Formula & Space group & Case & Functional & Remark & Net magnetic moment [μB per atom] & measured \\
\hline
Mn6FeNi7 & P4/mmm & -1.5% biaxial strain in the (001) plane & DFT (PBE) & - & 2.13 & - \\
Mn2In3Pb2 & Pnma & - & DFT (PBE) & - & 0.00 & - \\
L10 iron palladium & P4/mmm & pressure: 1.5 GPa & DFT-LDA & - & 1.57 & FePd (alloy, Fm-3m) at ambient pressure: saturation moment per atom = 1.685 μB (magnetic induction) \\
BiVO4 & P-4m2 & on the lattice of BiNbO4 & vdW-DF-C09 & - & 0.02 & - \\
orthorhombic iron(II) selenide (FeSe) & Cmme & +1% biaxial strain parallel to (001) & DFT (r2SCAN) & - & 0.00 & - \\
Mg2Mn3AlTe8 & R-3m & - & vdW-DF-cx & - & 0.83 & - \\
hexagonal In$_{2}$MnFeO$_{6}$ & P$\bar{6}$m2 & under +3.38% shear between [0001] and [1$\bar{1}$00] & DFT-LDA & - & 0.86 & - \\
tetragonal Rb$_{2}$Mn$_{3}$O$_{7}$ & P$\bar{4}$2$_{1}$m & - & PBE+U & - & 0.75 & - \\
IrMn & C2/m & +1.5% biaxial strain in the (001) plane & vdW-DF-cx & - & 0.00 & - \\
rhombohedral MgCoO$_{3}$ & R$\bar{3}$ & - & DFT (PBE) & - & 0.20 & - \\
nickel(II) bromide (NiBr$_{2}$) & - & nanosheet, uniaxially strained in-plane by +2%, normal to a shortest lattice vector & DFT (PBE) & - & 0.67 & - \\
NaFeO2 & C2/m & - & vdW-DF2 & - & 0.00 & NaFeO2 (R-3m): saturation moment per atom = 1.25 μB (in a saturating field, pulsed-field magnetization to 25 T) \\
tetragonal perovskite PbVO$_{3}$ & - & ferromagnetic (110) planes stacked antiferromagnetically & DFT (PBEsol) & - & 0.00 & - \\
hexagonal rubidium nickel chloride (RbNiCl$_{3}$) & P6$_{3}$/mmc & uniaxially strained by -1% along [0001] & PBE+U & - & 0.40 & - \\
orthorhombic manganese dioxide (MnO$_{2}$) & Pnnm & uniaxial [001] strain of +3%, laterally clamped & DFT (PBEsol) & - & 0.00 & - \\
orthorhombic Fe$_{4}$Co$_{3}$Ni & Cmmm & - & DFT (PBEsol) & - & 2.09 & - \\
orthorhombic K$_{3}$PdNiO$_{4}$ & Cmcm & - & DFT (r2SCAN) & - & 0.00 & - \\
tetragonal AsMnO$_{3}$ & I4mm & lattice fixed to that of SbMnO$_{3}$ & rev-vdW-DF2 & - & 0.19 & - \\
triclinic H$_{12}$CuSnN$_{2}$O$_{6}$ & P$\bar{1}$ & +3% biaxial strain parallel to (100) & PBEsol+D3(BJ) & - & 0.05 & - \\
orthorhombic iron monoboride (FeB) & Pnma & uniaxially strained by +2.4% along [010] & DFT (r2SCAN) & - & 0.85 & unstrained FeB (FeB type, Pnma): saturation moment per atom = 0.56 μB (bulk magnetic measurements) \\
hexagonal CoCu & P$\bar{6}$m2 & - & DFT (PBE) & - & 0.84 & - \\
tetragonal FePdPt$_{2}$ & P4/mmm & lattice fixed to that of FePdNi$_{2}$ & DFT-LDA & - & 0.87 & - \\
tetragonal Na$_{4}$IrO$_{4}$ & I4/m & - & DFT (PBEsol) & - & 0.33 & - \\
trigonal Co$_{2}$Au$_{3}$In$_{3}$ & P3m1 & uniaxial [0001] strain of +3%, laterally clamped & DFT-LDA & - & 0.32 & - \\
monoclinic Mn$_{2}$SeO$_{5}$ & C2/m & - & PBE+U & - & 0.00 & - \\
cubic WCo & Pm$\bar{3}$m & lattice fixed to that of TaCo & DFT (PBEsol) & - & 0.00 & - \\
TiMnO4 & Cmmm & - & DFT (PBEsol) & - & 0.50 & - \\
tetragonal NiFeSe$_{2}$ & P$\bar{4}$m2 & - & DFT (PBE) & not the ground state & 0.39 & - \\
tetragonal cesium tetrachlorochromate(II) (Cs$_{2}$CrCl$_{4}$) & I4/mmm & - & DFT-LDA & - & 0.57 & - \\
tetragonal Sr$_{4}$MnSn$_{3}$O$_{12}$ & P4/mmm & - & DFT (r2SCAN) & - & 0.16 & - \\
trigonal Ti$_{2}$Ta$_{3}$C$_{3}$Sn$_{2}$ & P3m1 & - & DFT (PBE) & - & 0.09 & - \\
trigonal Ba$_{2}$LaFe$_{3}$O$_{9}$ & P$\bar{3}$m1 & - & revPBE & - & 0.68 & - \\